Computed values

crystal & symmetry & system & experiment & method & remark & result \\
\hline
ScAl2N3 & P3m1 & +1% uniaxial strain along [0001] & - & DFT (PBEsol) & - & electron effective mass m* 1.12 m₀ \\
ordered GaP₀.₅Sb₀.₅ & P3m1 & with the lattice vectors of In₂PSb & - & rSCAN & - & electronic density of states near the Fermi level (within about 0.2 eV) 0.068 states/eV per atom \\
defect chalcopyrite zinc gallium selenide & - & - & a = 5.496, c = 10.99 Å (thiogallate) & DFT (PBEsol) & - & a 5.505 Å; lattice parameter c 10.87 Å; average nearest-neighbor distance around Ga (CN = 4) 2.424 Å \\
Rb₃TaO₈ & I4̄2m & - & - & DFT (LDA) & doubtful & orientationally averaged effective hole mass (harmonic average) 3.576 m₀ \\
cubic diamond (carbon) & - & uniaxial [001] strain of -0.8% & unstrained C (diamond, Fd-3m): smallest direct gap 7.5 eV (approximate) & GW (G0W0@PBE) & - & calculated minimum direct band gap 7.233 eV \\
Sr₄S₃O & Pm3̄m & - & - & DFT (PBE) & - & ΔE_f -2.15 eV atom⁻¹ \\
TiSnS₄ & I4̄ & - & - & GLLB-SC & - & calculated E_g 1.96 eV \\
B2 W₀.₅Mo₀.₅ & - & - & - & PET-OMAD-S (machine-learned potential) & - & ΔE_f -0.01 eV atom⁻¹ \\
zincblende boron phosphide & - & - & BP (F-43m): smallest direct gap 4.25 eV (film, photo- and electroreflectance) & GW (G0W0@PBEsol) & - & calculated minimum direct band gap 4.323 eV \\
B₂AsSb & R3m & uniaxial [0001] strain of +3% & - & DFT (PBEsol) & - & mean transverse normal strain -0.334 % \\
rocksalt hafnium carbide & - & external pressure of 8 GPa & - & DFT (r2SCAN) & - & electronic density of states near the Fermi level (within about 0.2 eV) 0.121 states/eV per atom; isotropically averaged Drude plasma energy 3.683 eV; ρ_0λ averaged over transport directions 27.64 10⁻¹⁶ Ω m² \\
BeHgS₂ & R3m & uniaxial [0001] strain of +2.4% & - & HSE06@PBE & - & calculated E_g 1.62 eV \\
zincblende cadmium sulfide & F4̄3m & external pressure of 2 GPa & CdS (P63mc) at ambient pressure: hole mass 0.8 m_e (300 K), Young's modulus 45 GPa; CdS (hexagonal, P63mc) at ambient pressure: shear modulus 15 GPa (293 K, polycrystal average from single-crystal data) & DFT (PBEsol) & - & orientationally averaged effective hole mass (harmonic average) 0.278 m₀; arithmetic mean of the Voigt and Reuss shear moduli 16.15 GPa; E_VRH 45.04 GPa; c11 82.58 GPa; c12 65.27 GPa \\
HgZn2S3 & P3m1 & - & - & PET-OMAD-S (machine-learned potential) & - & bulk modulus B 68 GPa \\
CrB-type nickel monoboride & - & (100) plane strained biaxially by -1.6% & - & DFT (PBEsol) & - & electronic density of states near the Fermi level (within about 0.2 eV) 0.290 states/eV per atom; Fermi velocity averaged over the Fermi surface 4.414 10⁵ m/s; isotropically averaged Drude plasma energy 4.709 eV; ρ_0λ averaged over transport directions 11.88 10⁻¹⁶ Ω m²; strain energy per atom 5.193 meV atom⁻¹; average in-plane normal stress (+ tensile, − compressive) -7.019 GPa \\
rutile tin dioxide & P4₂/mnm & (001) plane strained biaxially by +0.75% & - & AM05 & - & strain energy per atom 1.137 meV atom⁻¹; average in-plane normal stress (+ tensile, − compressive) 1.880 GPa \\